DFT results

1. B2O3 (Cc): r2SCAN, Reuss's bound at 300 K bulk modulus (Reuss bound) at 300 K calculated with r²SCAN 10 GPa; vs experiment: B2O3 (Cmc21): bulk modulus 169 GPa (powder, synchrotron X-ray diffraction in a diamond anvil cell)